- Al7NAs6 [R3m]: PET-OMat-S (machine-learned potential) atomic volume 21.6 Å3/atom
- InAl3AsSb3 [P3m1]: DFT-LDA (remark: doubtful: it includes the strain energy of another functional's geometry) ΔEf -0.17 eV atom⁻¹
- Zr6WPd [I4/mmm], lattice fixed to that of Nb6WPd: GGA-PBEsol density of states N(E) averaged over approximately EF ± 0.2 eV 1.173 states/eV per atom, polycrystalline shear modulus in the Voigt-Reuss-Hill approximation 34.41 GPa, Hill-averaged Young's modulus 97.74 GPa, elastic tensor component C11 281.3 GPa, elastic tensor component C12 162.5 GPa, elastic tensor component C13 178.8 GPa
- RbKHgSb [P-6m2]: SevenNet-l3i5 (machine-learned potential) elastic tensor component C44 6.69 GPa, Poisson's ratio (Voigt–Reuss–Hill average) 0.361, aggregate compressional wave velocity VP 2.088 km s⁻¹, shear sound speed (polycrystalline) 0.972 km s⁻¹, θD^el 96.04 K
- NbSTe [Cm]: r²SCAN+rVV10 cell parameter a 27.32 Å, lattice parameter b 3.505 Å, c-axis lattice parameter 6.077 Å, theoretical density 5.868 g/cm3, ⟨dNN⟩ 2.571 Å, β (conventional cell) 100.6 degrees
- Zr6PtSe2 [P-62m]: r²SCAN atomic volume 20.2 Å3/atom
- CoAg6Al [P4/mmm]: GGA-PBEsol theoretical density 9.723 g/cm3, ⟨dNN⟩ 2.788 Å, cell parameter a 3.985 Å, c-axis lattice parameter 7.887 Å, ⟨dNN⟩ (Ag site, 12-fold coordination) 2.808 Å
- brannerite-type cadmium metavanadate: GGA-PBEsol (remark: without LO-TO splitting) highest-frequency Γ mode without LO–TO splitting 886 cm⁻¹
- C4Cl6 [C2/m], at a pressure of 6 GPa: PET-MAD-S 1.6+D3(BJ) (machine-learned potential) atomic volume 17.0 Å3/atom
- Fe2Ni9Sn [P4/mmm]: PBEsol+SOC density of states N(E) averaged over approximately EF ± 0.4 eV 0.831 states/eV per atom, maximum atom-resolved spin moment 2.842 μB, maximum absolute site-resolved orbital moment m_orb 0.053 μB
- VMnIrRh [Pmmm]: r²SCAN (remark: doubtful) ΔEf -0.46 eV atom⁻¹
- UWN4 [P4/mmm], +1% (001) biaxial strain: r²SCAN lowest zone-centre optic mode frequency (negative when imaginary) -471.3 cm⁻¹
- Hf4AlC2Se [P-6m2], +1.5% equibiaxial strain in (0001), other strain components zero: r²SCAN ⟨dNN⟩ 2.447 Å, shortest Se–X distance (X in the first shell) 2.763 Å, maximum first-shell bond length around selenium 2.763 Å
- VCo2 [Fd-3m]: MACE-MPA-0 (machine-learned potential) (remark: without LO-TO splitting) highest-frequency Γ mode without LO–TO splitting 387 cm⁻¹
- naphthalene (C10H8), at a pressure of 1.5 GPa: HSE06+D3 calculated energy gap 3.83 eV; vs measured: C10H8 (P21/c) at ambient pressure: optical gap = 3.9 eV (lowest singlet exciton)
- Mn3IrRhTe8 [Cm], at a pressure of 4 GPa: CHGNet 0.3.0 (machine-learned potential) atomic volume 21.1 Å3/atom
- cinnabar (mercury(II) sulfide) [P3221], +0.75% (11-20) biaxial strain: HSE06+D3 (remark: doubtful: two programs disagree under rev-vdW-DF2) calculated energy gap 2.60 eV; vs measured: unstrained HgS (red HgS, P3121): band gap = 2.1 eV
- NiCuZn2Se4 [I-42m]: GGA-PBEsol ΔEf -0.34 eV atom⁻¹
- COTe [R3m], +1% strain applied along the [11-20] axis: HSE06+D3 (remark: doubtful: the differences between the cells may be largely numerical noise or rounding) lowest zone-centre optic mode frequency (negative when imaginary) 68.56 cm⁻¹
- Ga2AlAsN2 [C2221]: GGA-PBEsol shear sound speed (polycrystalline) 3.649 km s⁻¹, θD^el 498.9 K
- CsHg2GaTe4 [I222], lattice fixed to that of CsHg2InTe4: HSE calculated energy gap 2.11 eV
- AlMo3 [Fm-3m]: DFT-LDA lowest zone-centre optic mode frequency (negative when imaginary) 177.6 cm⁻¹
- CH7N7O4 [Pc], -1% (001) biaxial strain: HSE06+D3(BJ) (remark: doubtful: the cell isn't fully relaxed) calculated lowest direct bandgap 4.111 eV, direction-averaged hole mass mh (harmonic mean) 4.837 m_e, energy difference ΔE with respect to the unstrained lattice 0.060 meV/atom, mean in-plane stress (negative in compression) -0.142 GPa
- NaRhS2 [P-3m1]: PET-OMat-S (machine-learned potential) incompressibility 68 GPa